DFT results

When hexagonal AgAl (space group P-6m2) is calculated with optB88-vdW (remark: without LO-TO splitting), the ω_max(Γ) is 234 cm⁻¹.
We ran DFT (PBEsol) on AlB2-type MgB2 (space group P6/mmm) (remark: without LO-TO splitting) and found that its ω_max(Γ) is 692 cm⁻¹.
When tetragonal Ta3Ru2Ga (space group P4/mmm) is calculated with MACE-MPA-0 (machine-learned potential) (remark: without LO-TO splitting), the ω_max(Γ) is 178 cm⁻¹.
We ran DFT (PBEsol) on α-Zr (space group P63/mmc) (at 4.5 GPa) (remark: without LO-TO splitting) and found that its ω_max(Γ) is 182 cm⁻¹.
When trigonal Hf2WCN2 (space group P3m1) is calculated with DFT (r2SCAN) (remark: without LO-TO splitting), the ω_max(Γ) is 701 cm⁻¹.
We ran PET-OMAD-S (machine-learned potential) on tetragonal PbZnS2 (space group P-4m2) (remark: without LO-TO splitting) and found that its ω_max(Γ) is 282 cm⁻¹.
When hexagonal WC (space group P-6m2) (+1% biaxial strain in the (0001) plane) is calculated with SevenNet-0 (machine-learned potential) (remark: without LO-TO splitting), the ω_max(Γ) is 456 cm⁻¹.
In the lab, CaCuO2 (infinite-layer, P4/mmm) shows a highest zone-centre phonon of 573 cm⁻¹ (film, 300 K, infrared reflectivity). We ran DFT (PBEsol) on infinite-layer CaCuO2 (at 10 GPa) (remark: without LO-TO splitting) and found that its ω_max(Γ) is 659 cm⁻¹.
In experiments on KZnF3 (Pm-3m), the highest zone-centre phonon is 408.1 cm⁻¹ (single crystal, infrared reflectivity at room temperature). We ran DFT (PBEsol) on perovskite KZnF3 (remark: without LO-TO splitting) and found that its ω_max(Γ) is 423 cm⁻¹.
We ran MEAM (force field) on fluorite-type PtAl2 (space group Fm-3m) (+4.5% biaxial strain in the (110) plane) (remark: without LO-TO splitting) and found that its ω_max(Γ) is 492 cm⁻¹.
Measurements on PbSe (Fm-3m) find a zone-centre TO phonon of 44 cm⁻¹ (300 K). We ran DFT (PBEsol) on rock salt PbSe (space group Fm-3m) (remark: without LO-TO splitting) and found that its ω_max(Γ) is 54 cm⁻¹.
Experimentally, TiCoSb (F-43m) has a highest zone-centre phonon of 264 cm⁻¹ (half-Heusler, 300 K, Raman spectroscopy). When half-Heusler TiCoSb (space group F-43m) is calculated with PET-OMAD-S (machine-learned potential) (remark: without LO-TO splitting), the ω_max(Γ) is 248 cm⁻¹.
When trigonal Ti3CN2 (space group P-3m1) is calculated with PET-MAD-S 1.6 (machine-learned potential) (remark: without LO-TO splitting), the ω_max(Γ) is 609 cm⁻¹.
We ran rev-vdW-DF2 on orthorhombic ordered Si0.5Ge0.25Sn0.25 (space group Pmm2) (+0.75% biaxial strain in the (001) plane) (remark: without LO-TO splitting) and found that its ω_max(Γ) is 423 cm⁻¹.
When δ-LiAlO2 is calculated with DFT (PBEsol) (remark: without LO-TO splitting), the ω_max(Γ) is 633 cm⁻¹.
When rock salt MgSe is calculated with DFT (LDA) (remark: without LO-TO splitting), the ω_max(Γ) is 197 cm⁻¹.
When trigonal PtCuAl2 (space group P3m1) is calculated with PET-MAD-S 1.6 (machine-learned potential) (remark: without LO-TO splitting), the ω_max(Γ) is 379 cm⁻¹.
We ran DFT (r2SCAN) on tetragonal Nb2Hf2C3 (space group I4/mmm) (remark: without LO-TO splitting) and found that its ω_max(Γ) is 702 cm⁻¹.
When trigonal W2Ag (space group P-3m1) is calculated with DFT (PBEsol) (remark: without LO-TO splitting), the ω_max(Γ) is 183 cm⁻¹.
We ran DFT (PBEsol) on ReC2 (space group P63/mmc) (remark: without LO-TO splitting) and found that its ω_max(Γ) is 640 cm⁻¹.
When Heusler NbRu2Al is calculated with DFT (PBEsol) (remark: without LO-TO splitting), the ω_max(Γ) is 308 cm⁻¹.
We ran DFT (PBEsol) on trigonal MgGeN2 (space group P3m1) (remark: without LO-TO splitting) and found that its ω_max(Γ) is 819 cm⁻¹.
Measurements on ZnSe (F-43m) find a highest zone-centre phonon of 205 cm⁻¹ (zinc blende, powder, 300 K, Raman scattering). When zinc-blende ZnSe (space group F-43m) is calculated with DFT (PBEsol) (remark: without LO-TO splitting), the ω_max(Γ) is 211 cm⁻¹.
When ZnGeP2 (I-42d) is measured, the highest zone-centre phonon is 399 cm⁻¹ (optical phonon spectroscopy). When chalcopyrite-type ZnGeP2 is calculated with DFT (PBEsol) (remark: without LO-TO splitting), the ω_max(Γ) is 386 cm⁻¹.